tetragonal Mn6ZnSnN2 (P4/mmm) (uniaxial [100] strain of +3%) was studied in r2SCAN, where its volume equals 13.3 A^3/atom.
Mg3Cd3S4Se2 (P3m1) (-1.5% biaxial strain in the (0001) plane) was studied in PBEsol, where its direction-averaged hole mass mh (harmonic mean) equals 0.444 m_0, its E(ε) − E(0) equals 3.320 meV atom⁻¹ and its avg. in-plane stress (+ = tension) equals -1.346 GPa.
Bi2OS2 (P4/nmm) (at 8 GPa) was studied in LDA, where its computed band-gap energy equals 0.65 eV. Experiment gives Bi2OS2 (tetragonal layered, CeOBiS2 type, P4/nmm) at ambient pressure a band gap of 0.99 eV (powder, diffuse reflectance).
Within LDA, tetragonal Sc2VAsO8 (I-4) (uniaxial [001] strain of +1%) is found to have an electron effective mass m* of 3.03 m_0.